DFT results

Formula, Space group, Functional, Cell volume per atom [Å³ per atom], experiment
copper bromide (CuBr2), C2/m, rev-vdW-DF2, 25.0, "volume 25.58 Å³/atom (293 K, diffraction)"
BaB2Se6, Cmce, DFT-PBE, 26.4, volume 24.85 Å³/atom (diffraction)